Hf1 N1 Ti1(310) [No. 65] by r2SCAN -> work function Φ 3.68 eV
α-V$_2$O$_5$ [No. 59] by r²SCAN+U+rVV10 -> formation energy from the elements -2.26 eV per atom; vs measured: formation enthalpy -1550.2 kJ/mol (298 K)
Ca4HfTi3Si4O20 [P-1] by PBE0 -> calculated E$_{gap}$ with SO coupling 5.70 eV, ρ 4.02 g/cc, energy relative to competing phases 3 meV/atom
Zr3S4 [R3m], no spin by r2SCAN -> ρ 4.70 g/cc, cohesive energy 5.83 eV per atom, Fermi-level density of states 0.932 per eV per atom
LiPd4O5 [Pmmm] by r2SCAN (remark: the magnetic order is undecided) -> net spin moment 0.03 μB/atom
MgGaCrO4 [P4122] by r²SCAN+U -> largest site-resolved magnetic moment 2.42 μB, spontaneous magnetization 0.00 T, energy gain of the FM state over the most stable alternative spin configuration -17 meV per magnetic atom
Al1 La1 Na1 O6 Sb1 [No. 146] by r2SCAN -> net spin moment 0.00 μB/atom
Ca2 Pb1 S1 Se3 Sr1 [No. 123] by r2SCAN -> net spin moment 0.00 μB/atom
Ge1 Te2 Tl1 [No. 14] by G₀W₀@r²SCAN (with r²SCAN's spin-orbit coupling added) -> calculated minimum direct band gap (G0W0+SOC) 1.07 eV, calculated difference between the direct and fundamental band gaps (G0W0+SOC) 0.00 eV
YInTe4 [I4/mcm] by r²SCAN+rVV10 -> formation energy from the elements -0.74 eV per atom
CaAg5Cd [I-4m2] by PBEsol -> formation energy from the elements -0.18 eV per atom
NaV4O9 [Pc] by r²SCAN+U -> bulk elastic modulus 53 GPa
Rb1 S2 Tl1 [No. 166] by HSE06 -> calculated energy band gap 1.65 eV
RhVO4 [I41md] by r2SCAN -> ε$_{inf}$ 15.58, minimum optical phonon frequency at q = 0 -148 1/cm, max. Gamma-point phonon frequency (incl. LO/TO splitting) 811 1/cm, largest principal component of the Born dynamical charge on vanadium 8.48 e, maximum refractive index n over all polarization directions 4.11
Ga1 In6 [No. 57] by r2SCAN -> ratio of the two largest principal plasma energies (smaller/larger) 0.99, α$_{sol}$ (flat surface) 12 %, daylight transmittance at a film thickness of 10 nm 13 %, Q$_{LSP}$ (−ε′/ε″) at 633 nm 2.17, reflectance at 633 nm 88 %, reflectance difference between polarizations at 633 nm 4 points
Ga3AlN4 [Pmn21] by G₀W₀@r²SCAN (with r²SCAN's spin-orbit coupling added) -> calculated minimum direct band gap (G0W0+SOC) 4.19 eV, calculated difference between the direct and fundamental band gaps (G0W0+SOC) 0.00 eV
ordered Mg$_{0.75}$Zn$_{0.25}$O [No. 8] by r²SCAN+rVV10 -> bulk elastic modulus 131 GPa
B10 Sc7 Zn3 [No. 38] by r2SCAN -> ρ 4.31 g/cc, energy relative to competing phases 50 meV/atom, cohesive energy 5.45 eV per atom, Fermi-level density of states 0.32 per eV per atom
Ag1 Ba1 Na1 [No. 63] by r2SCAN -> volume 37.7 Å3/atom
As1 Cd8 I4 P2 Sb1 [No. 81] by r²SCAN+rVV10 -> ρ 5.18 g/cc, energy relative to competing phases 28 meV/atom, cohesive energy 2.16 eV per atom
ordered CuSe$_{0.5}$S$_{0.5}$ [No. 115], spin-orbit: if heavy by r2SCAN -> phonon-limited resistivity at 300 K along the most conductive direction (r2SCAN, with any spin-orbit correction) 20.25 uOhm cm, resistivity anisotropy ρ$_{max}$/ρ$_{min}$ (r2SCAN, with any spin-orbit correction) 1.37, phonon contribution to the electrical resistivity at 77 K (Ziman formula) 4.01 uOhm cm, phonon-limited TCR at 300 K (r2SCAN, including any SOC correction) 0.360 % per K, electron Drude lifetime τ$_D$ at T = 300 K from r2SCAN, with spin–orbit correction if any 8.0 fs, plasma frequency (r2SCAN, with any SOC correction) 5.23 eV
Pt3 Ti5(10-12) [No. 193] by PBEsol -> work function Φ 4.19 eV
PdO2 [Pnnm], wavelength: 248 by HSE06 with independent particles, at long wavelengths -> zero-frequency refractive index n(0) from HSE06 bands in the IPA 3.22, HSE06 independent-particle birefringence in the long-wavelength limit 0.194
Na1 O6 Sb1 Ti2 [No. 146] by r2SCAN -> volume 11.8 Å3/atom
Ba1 Bi1 Mg1 Sn1 [No. 129] by r²SCAN+rVV10 -> formation energy from the elements -0.66 eV per atom
Ag2ZnSiS4 [Pc] by HSE06 -> calculated smallest direct band-gap energy E$_g$,dir 3.11 eV; vs measured: optical gap 3.28 eV (at an unstated temperature, by diffuse reflectance spectroscopy)
Cu3FeTa3O12 [R-3] by r²SCAN+U (remark: the magnetic order is undecided) -> largest site-resolved magnetic moment 4.06 μB, spontaneous magnetization 0.11 T, energy gain of the FM state over the most stable alternative spin configuration -19 meV per magnetic atom
chalcopyrite In$_{0.5}$Ga$_{0.5}$P [No. 122] by G0W0 with spin-orbit coupling -> calculated energy band gap 2.06 eV; vs measured: In0.5Ga0.5P (phase not stated): band gap 1.86 eV (lattice-matched to GaAs; varies with ordering)
Ca3 La1 Sb3 [No. 198] by HSEsol (remark: without LO-TO splitting) -> highest optical phonon frequency at Γ 195 1/cm
2H-SiC [No. 186], temperature: 300 by r2SCAN -> phonon thermal conductivity κ$_{ph}$ in the direction where it is highest, from the Boltzmann equation with r2SCAN at 300 K 494.53 W/mK, Tr(κ$_L$)/3 of the isotopically pure material at 300 K (BTE, r2SCAN functional) 531.35 W/mK, r2SCAN BTE 4ph share of heat-carrying phonon scattering at T = 300 K 1.2 %, thermal-conductivity-weighted median phonon mean free path at 300 K from r2SCAN BTE calculations 906.1 nm, κ$_L$ along a at 300 K (BTE, r2SCAN) 494.53 W/mK, κ$_{lat}$,b (300 K, BTE, r2SCAN) 494.53 W/mK; vs measured: SiC (α, P63mc): thermal conductivity 490 W/(m K) (in the basal plane)
Nb1 Ni2 Zn1 [No. 59] by Meep, on r²SCAN -> wire-grid extinction ratio (ER) at λ = 365 nm 39.6 dB, wire-grid polarizer transmittance at 365 nm 65 %
Cr2 Mn1 Ni1 O6 [No. 146] by r²SCAN+U -> volume 9.6 Å3/atom